Computed values

hybrid DFT (HSE06) predicts that Li2MnO2F (P-1) has a calculated smallest direct band-gap energy E_g,dir of 3.46 eV.
hybrid DFT (HSE06) predicts that SrCeS3 (Pnma) has a calculated smallest direct band-gap energy E_g,dir of 1.62 eV and a calculated fundamental gap including spin–orbit effects of 1.46 eV.
hybrid DFT (HSE06) gives Ga3AsTe3 (Cm) a calculated smallest direct band-gap energy E_g,dir of 0.40 eV, a calculated fundamental gap including spin–orbit effects of 0.31 eV and a calculated SOC-corrected minimum direct gap of 0.31 eV.
In the lab, AgCuS (room-temperature orthorhombic (beta), Cmc21) shows a band gap of 0.9 eV (optical diffuse reflectance). hybrid DFT (HSE06) gives AgCuS (Pnma) a calculated smallest direct band-gap energy E_g,dir of 1.22 eV and a calculated fundamental gap including spin–orbit effects of 1.22 eV.
hybrid DFT (HSE06) gives YGaTeO6 (P-31c) a calculated smallest direct band-gap energy E_g,dir of 5.39 eV, a calculated fundamental gap including spin–orbit effects of 5.33 eV and a calculated SOC-corrected minimum direct gap of 5.38 eV.
r²SCAN+U gives YVF6 (Fm-3m) a calculated smallest direct band-gap energy E_g,dir of 1.88 eV.
hybrid DFT (HSE06) gives BaZrNb2O8 (P-3m1) a calculated smallest direct band-gap energy E_g,dir of 5.70 eV and a calculated fundamental gap including spin–orbit effects of 5.59 eV.
GW (G0W0@r²SCAN) gives orthorhombic silicon diarsenide a calculated smallest direct band-gap energy E_g,dir of 1.82 eV, a quasiparticle weight at the valence band maximum of 0.77, a Z factor at the conduction band edge of 0.78, a calculated fundamental gap including spin–orbit effects of 1.70 eV and a calculated SOC-corrected minimum direct gap of 1.82 eV.
hybrid DFT (HSE06) gives scheelite-type yttrium chromate(V) a calculated smallest direct band-gap energy E_g,dir of 2.61 eV.
hybrid DFT (HSE06) gives Li4MnH6 (Im-3m) a calculated smallest direct band-gap energy E_g,dir of 2.73 eV.
hybrid DFT (HSE06) gives MgZrPd2Sb2 (I-42d) a calculated smallest direct band-gap energy E_g,dir of 0.53 eV, a calculated fundamental gap including spin–orbit effects of 0.50 eV and a calculated SOC-corrected minimum direct gap of 0.52 eV.
hybrid DFT (HSE06) gives Na4MoO5 (P-1) a calculated smallest direct band-gap energy E_g,dir of 4.41 eV and a calculated fundamental gap including spin–orbit effects of 4.38 eV.
hybrid DFT (HSE06) predicts that MnIn2Cl4 (Pbam) has a calculated smallest direct band-gap energy E_g,dir of 1.92 eV.
hybrid DFT (HSE06) predicts that KBa2PaSe5 (Immm) has a calculated smallest direct band-gap energy E_g,dir of 2.09 eV, a calculated fundamental gap including spin–orbit effects of 1.83 eV and a calculated SOC-corrected minimum direct gap of 1.92 eV.
hybrid DFT (HSE06) predicts that Fe6Ti4O15 (P-1) has a calculated smallest direct band-gap energy E_g,dir of 1.34 eV.
hybrid DFT (HSE06) gives Eu(NH3)2Br2 (C2/m) a calculated smallest direct band-gap energy E_g,dir of 2.79 eV.
DFT (r2SCAN) predicts that EuLuSi4N7 (P63mc) has a calculated smallest direct band-gap energy E_g,dir of 0.91 eV.
hybrid DFT (HSE06) gives C6H4Ag2AsNO6 (P21) a calculated smallest direct band-gap energy E_g,dir of 2.03 eV and a calculated fundamental gap including spin–orbit effects of 2.01 eV.
r²SCAN+U gives NaFe(PO4)F (Pbcn) a calculated smallest direct band-gap energy E_g,dir of 2.67 eV.
hybrid DFT (HSE06) predicts that TlMgNpBr6 (P-31c) has a calculated smallest direct band-gap energy E_g,dir of 3.82 eV.
hybrid DFT (HSE06) predicts that BaMo2O4(PO4)2 (P21/c) has a calculated smallest direct band-gap energy E_g,dir of 4.55 eV and a calculated fundamental gap including spin–orbit effects of 4.49 eV.
hybrid DFT (HSE06) predicts that C16H12I2N4 (P21/c) has a calculated smallest direct band-gap energy E_g,dir of 2.23 eV, a calculated fundamental gap including spin–orbit effects of 2.16 eV and a calculated SOC-corrected minimum direct gap of 2.18 eV.
hybrid DFT (HSE06) gives Li2InAlTe4 (I-4) a calculated smallest direct band-gap energy E_g,dir of 2.73 eV, a calculated fundamental gap including spin–orbit effects of 2.32 eV and a calculated SOC-corrected minimum direct gap of 2.46 eV.
GW (G0W0@r²SCAN) predicts that lanthanum yttriate (Ibca) has a calculated smallest direct band-gap energy E_g,dir of 5.75 eV, a quasiparticle weight at the valence band maximum of 0.76, a Z factor at the conduction band edge of 0.83, a calculated fundamental gap including spin–orbit effects of 5.72 eV and a calculated SOC-corrected minimum direct gap of 5.73 eV.
r²SCAN+rVV10 predicts that CsSmHgTe3 (Cmcm) (remark: 4f levels left out) has a calculated smallest direct band-gap energy E_g,dir of 1.29 eV, a calculated fundamental gap including spin–orbit effects of 1.06 eV and a calculated SOC-corrected minimum direct gap of 1.06 eV.
r²SCAN+U gives Cs4TlNp3O12 (I4/mmm) a calculated smallest direct band-gap energy E_g,dir of 1.44 eV and a calculated fundamental gap including spin–orbit effects of 1.00 eV.
hybrid DFT (HSE06) predicts that CsPbAsCl6 (P312) has a calculated smallest direct band-gap energy E_g,dir of 4.06 eV, a calculated fundamental gap including spin–orbit effects of 3.83 eV and a calculated SOC-corrected minimum direct gap of 3.83 eV.
When Sr2ZnMoO6 (I4/m) is measured, the band gap is 2.7 eV (powder, diffuse reflectance). hybrid DFT (HSE06) predicts that Sr2ZnMoO6 (C2/m) has a calculated smallest direct band-gap energy E_g,dir of 3.77 eV and a calculated fundamental gap including spin–orbit effects of 3.60 eV.
hybrid DFT (HSE06) predicts that lithium indium double molybdate (C2/c) has a calculated smallest direct band-gap energy E_g,dir of 4.32 eV and a calculated fundamental gap including spin–orbit effects of 4.30 eV.
hybrid DFT (HSE06) gives NaZn2InTe4 (I-42m) a calculated smallest direct band-gap energy E_g,dir of 1.92 eV, a calculated fundamental gap including spin–orbit effects of 1.62 eV and a calculated SOC-corrected minimum direct gap of 1.62 eV.
hybrid DFT (HSE06) predicts that C9H14Cl2OTi (P21) has a calculated smallest direct band-gap energy E_g,dir of 3.99 eV and a calculated fundamental gap including spin–orbit effects of 3.93 eV.
r²SCAN+rVV10 predicts that CdInSnBr5 (C2/c) has a calculated smallest direct band-gap energy E_g,dir of 2.71 eV and a calculated fundamental gap including spin–orbit effects of 2.59 eV.